At the r2SCAN level, ClGe2PZr2 (P4mm, No. 99) (remark: doubtful) shows a D(E) averaged from about 0.2 eV below to about 0.2 eV above EF of 0.154 states/eV per atom.

According to r2SCAN, Hf2Pd (I4/mmm, No. 139) has a volume of 19.2 Å^3/atom. Measurements on it find a volume of 19.48 Å³/atom (diffraction).